First-principles data

Calculations on ZrIr₆Ge₃Si₃ (space group #187) with PET-OMat-S (machine-learned potential) yield a volume per atom of 15.7 Å^3/atom.
Calculations on ReMoO₆ (space group #123) (-1% [100] uniaxial strain) with MACE-MPA-0 (machine-learned potential) yield a volume per atom of 13.8 Å^3/atom.
Calculations on Th₃Si₂ (space group #127) with r²SCAN+SOC yield a volume per atom of 25.7 Å^3/atom. As measured, Th3Si2 (P4/mbm) has a volume of 25.50 Å³/atom (diffraction).
Calculations on rock-salt CrN with revPBE (remark: not the ground state) yield a volume per atom of 9.2 Å^3/atom. Experimentally, it has a volume of 8.92 Å³/atom (diffraction).
With DFT-LDA, we obtain for Lu₃LaB (space group #221) a volume per atom of 24.1 Å^3/atom.
With MACE-MPA-0+D3(BJ) (machine-learned potential), we obtain for LuOI (space group #129) a volume per atom of 21.9 Å^3/atom. Experimentally, it has a volume of 22.80 Å³/atom (293 K, diffraction).
Calculations on Mn (space group #229) with MACE-MPA-0 (machine-learned potential) (remark: not the ground state) yield a volume per atom of 11.0 Å^3/atom. In the lab, Mn (I-43m) shows a volume of 12.21 Å³/atom (298 K, diffraction).
With DFT (r2SCAN), we obtain for MoB-type WB (-3% [110] uniaxial strain) a volume per atom of 10.2 Å^3/atom. Experimentally, unstrained WB (I41/amd) has a volume of 10.27 Å³/atom (diffraction).
With DFT (PBE), we obtain for MnP-type PdSi (space group Pnma) a volume per atom of 15.2 Å^3/atom. When it is measured, the volume is 14.65 Å³/atom (diffraction).
With GFN1-xTB (tight binding), we obtain for Ga₂TiO₅ (space group #15) (+1.6% [010] uniaxial strain) a volume per atom of 10.1 Å^3/atom.
Calculations on ordered Mg₀.₅Zn₀.₅O (space group #122) with PBE+D3 yield a volume per atom of 12.2 Å^3/atom.
With DFT (PBE), we obtain for Ta2V2Rh3Pd9 (space group P-6m2) a volume per atom of 15.0 Å^3/atom.
With DFT (PBE), we obtain for CoNiO₂ (space group #166) (+1.2% (112̄0) biaxial strain) a volume per atom of 9.4 Å^3/atom.
Calculations on In₅AlAs₄P₂ (space group #25) with DFT (r2SCAN) yield a volume per atom of 26.5 Å^3/atom.
With MACE-MPA-0 (machine-learned potential), we obtain for K₂TaNbO₆ (space group #123) a volume per atom of 13.2 Å^3/atom.
With PET-OMat-S (machine-learned potential), we obtain for ordered Ge₁.₂₅Si₀.₇₅C (space group #6) a volume per atom of 14.9 Å^3/atom.
With BLYP, we obtain for ZrRuC (space group P-62m) (-1.2% biaxial strain in the (11-20) plane) a volume per atom of 13.2 Å^3/atom.
With MACE-MPA-0 (machine-learned potential), we obtain for MnZnSe₂ (space group #156) (-0.8% (112̄0) biaxial strain) a volume per atom of 24.8 Å^3/atom.
Calculations on fcc Ta with DFT-LDA yield a volume per atom of 17.7 Å^3/atom. In the lab, Ta (P-421m) shows a volume of 18.44 Å³/atom (295 K, diffraction).
With DFT-LDA, we obtain for Pb₃SnO₄ (space group #6) (+2% (001) biaxial strain) a volume per atom of 18.0 Å^3/atom.
Calculations on Zn₂SnSiO₆ (space group #146) with PET-MAD-S 1.6 (machine-learned potential) yield a volume per atom of 10.1 Å^3/atom.
With DFT (r2SCAN), we obtain for ordered In₀.₇₅Al₀.₂₅N (space group #6) (+1.5% (100) biaxial strain) a volume per atom of 14.5 Å^3/atom.
Calculations on HgPb (space group P-6m2) with revTPSS yield a volume per atom of 26.7 Å^3/atom.
Calculations on PdCo₂Ni (space group #11) (+2% (100) biaxial strain) with PET-OMat-S (machine-learned potential) yield a volume per atom of 12.4 Å^3/atom.
Calculations on ordered W₀.₅Mo₀.₅N (space group #187) with PET-OMat-S (machine-learned potential) yield a volume per atom of 10.1 Å^3/atom.
Calculations on Ga3AlO6 (space group Cm) (+1.5% uniaxial strain along [001]) with DFT (PBEsol) yield a volume per atom of 10.4 Å^3/atom.
With rev-vdW-DF2, we obtain for PbGe3Se4 (space group Pm) (+3% biaxial strain in the (001) plane) a volume per atom of 26.1 Å^3/atom.
With PET-MAD-S 1.6 (machine-learned potential), we obtain for tetragonal WSi₂ (space group #139) (-1.2% [001] uniaxial strain) a volume per atom of 13.2 Å^3/atom. In the lab, unstrained WSi2 (I4/mmm) shows a volume of 13.48 Å³/atom (diffraction).
With MACE-MPA-0 (machine-learned potential), we obtain for Na₂ReSe₄ (space group #189) (remark: doubtful: it relaxed to a cell whose proportions differ from the given one's by over 8%) a volume per atom of 23.6 Å^3/atom.
With DFT (r2SCAN), we obtain for hexagonal Co2Ge (space group P63/mmc) (at 4.5 GPa) a volume per atom of 11.0 Å^3/atom.
Calculations on InS (space group #140) with r²SCAN+SOC yield a volume per atom of 25.6 Å^3/atom. Experiment gives InS (Pnnm) a volume of 23.29 Å³/atom (diffraction).
Calculations on Sn₂SiGeSe₈ (space group #2) with DFT (PBEsol) yield a volume per atom of 24.4 Å^3/atom.